| formula | space group | lab value | theory | remark | result |
|---|---|---|---|---|---|
| tetragonal NiCu2Zn | P4/mmm | volume = 12.01 Å³/atom (diffraction) | r2SCAN, at 300 K with vibrations | - | vibrationally corrected r²SCAN volume at 300 K 11.67 A^3/atom |
| cubic praseodymium titanate (Pr2Ti2O7) | Fd-3m | - | HSE | 4f levels left out | calculated energy gap 4.45 eV |
| orthorhombic Hf2CuSi4(111) surface | Cmcm | - | r2SCAN+rVV10 | - | specific surface energy 2.14 J m⁻² |
| tetragonal BaAg2Sn2 | I4/mmm | - | r2SCAN, with independent particles | - | 365 nm k value of the film 2.33; index of refraction of the film at 365 nm 2.26 |
| HgBeTe2 | I-42d | - | r2SCAN+rVV10 | - | density ρ 6.97 g cm⁻³; decomposition energy ΔEd (compound minus competing phases) 13 meV per atom; atomization energy per atom 2.71 eV/atom |
| tetragonal Rb2SrSnTe4 | I-42m | - | r²SCAN | - | modulus of rigidity 5 GPa; Young's modulus 13 GPa |
| ZnMnCr4S8 | F-43m | - | HSE | - | calculated energy gap 1.85 eV |
| monoclinic Y3P2Se | C2/m | - | r²SCAN | - | density ρ 4.86 g cm⁻³; decomposition energy ΔEd (compound minus competing phases) -6 meV per atom; atomization energy per atom 5.62 eV/atom; D(EF) 0.26 per eV per atom |
| stibnite-type bismuth sulfide | - | bulk modulus = 36.6 GPa (pressure-volume equation of state) | r2SCAN+rVV10 | - | compression modulus 36 GPa |
| monoclinic Gd2ZnTiO6 | P2_1/c | - | r²SCAN | - | atomic volume 11.6 A^3/atom |
| tetragonal Cu2CdO4(103) surface | I4_1/amd | - | r2SCAN+U | - | specific surface energy 0.94 J m⁻² |
| tetragonal ScMn4Al8 | I4/mmm | - | r²SCAN | - | formation energy from the elements -0.34 eV/atom |